Formula  Space group  System  Method  Remark  Calculated band-gap energy [eV]  experiment
InScO₃  C2/m, #12  -  AM05  -  2.91  -
P-AuBr  -  sheet, 2L  PBE0@PBE  -  3.34  -
6H-CdI₂  P3̄m1, #164  sheet, 1L  HSE06+D3(BJ)  -  3.44  bulk CdI2 (phase not stated): band gap 3.5 eV
AlBN2  R3m  (11-20) surface, 8.5 Å film  GGA-PBEsol  -  2.41  -
rock-salt AlN  -  (110) slab, film thickness 11.5 Å  DFT-LDA  -  1.22  bulk AlN (wurtzite, P63mc): band gap 6.2 eV (300 K, direct)
HfTiSi₄  F222, #22  (110) slab, film thickness 4.3 Å  PW91  -  0.00  -
GaAl5As6  Pmm2  -  PBE0  -  2.83  -
rutile MoO₂  P4₂/mnm, #136  (001) slab, film thickness 4.0 Å  DFT-LDA  -  0.00  -
clinopyroxene MgGeO₃  -  -  GGA-PBEsol  -  2.48  MgGeO3 (Pbca): optical gap 5.68 eV (polycrystal, 295 K, diffuse reflectance)
Na₄OBr₂  I4/mmm, #139  (001) slab, film thickness 21.8 Å  GGA-PBE  -  2.17  -
CoNiGeSi₃  -  (11-20) film, around 8 Å in thickness  r²SCAN  -  0.00  -
TiMoN2  P-6m2  (11-20) surface, 8.5 Å film  DFT-LDA  -  0.00  -
MgZnO2  P3m1  (11-20) surface, 6.5 Å film  PBE0@PBE  -  4.76  Mg0.5Zn0.5O (alloy): band gap 4.5 eV (film)
Bi₄Sb₂Te₇S₂  -  sheet  GGA-PBEsol  -  0.66  -
Mo₃TlTe₃  P6₃/m, #176  -  HSEsol  -  0.00  -
LaSi₂NbO₈  I4̄m2, #119  (100) slab, film thickness 10.3 Å  HSE06@PBE  -  4.39  -
ZrCl₄  P2/c, #13  -  HSE06@PBE  -  5.15  -
SiGe  Iba2, #45  (100) slab, 10.2 Å thick hydrogen-passivated film  GGA-PBEsol  doubtful: the gap is so narrow that the bands may be crossed or inverted  0.09  Si0.5Ge0.5 (alloy, amorphous): optical gap 1.45 eV (film, hydrogenated a-Si,Ge:H, about 50 at.% Ge, glow discharge, Tauc plot)
Si₂CGe  R3m, #160  (112̄0) slab, film thickness 6.8 Å  PBE+D3(BJ)  -  0.00  -
PbSn3O8  Cmmm  (100) surface, 10.2 Å film  HSE06@PBE  -  1.66  -
Li₃VS₄  P4̄3m, #215  -  LAK  -  2.32  -
Al₅GaN₆  P31m, #157  -  r2SCAN+D4  -  4.43  -
epsilon-Ag₃Sn  Pmmn, #59  -  optB88-vdW  -  0.00  band gap 0 eV (a metal, no gap)
B₂NAs  P3m1, #156  -  GGA-PBEsol  -  0.00  -
BaCa₂F₆  P3̄m1, #164  (101̄0) slab, film thickness 14.0 Å  HSE06@PBE  -  7.55  -
BiSb₃Te₆  Pm, #6  sheet, 2L  DFT-LDA  -  0.40  bulk BiSb3Te6 (alloy, R-3m): band gap 0.17 eV (FTIR absorption edge)
NbC  P6₃/mmc, #194  (101̄0) slab, film thickness 8.1 Å  GGA-PBE  -  0.00  bulk NbC (phase not stated): band gap 0 eV (a metal, no gap)
rutile SnO₂  -  -  HSEsol  -  2.33  band gap 3.54 eV (rutile, 298 K, direct)
Rh  -  (001) film, thickness ≈ 12 Å, Pt substituted for the outermost Rh  PBE+SOC  -  0.00  -
VCr₃B₃C  Amm2, #38  -  DFT-LDA  -  0.00  -
TaN  I4₁md, #109  -  BLYP  -  0.63  TaN (ε, hexagonal B35): band gap 0 eV (a metal, no gap)
4H-ZnSe  -  (101̄0) slab, film thickness 3.5 Å  GGA-PBEsol  -  2.12  bulk ZnSe (F-43m): band gap 2.82 eV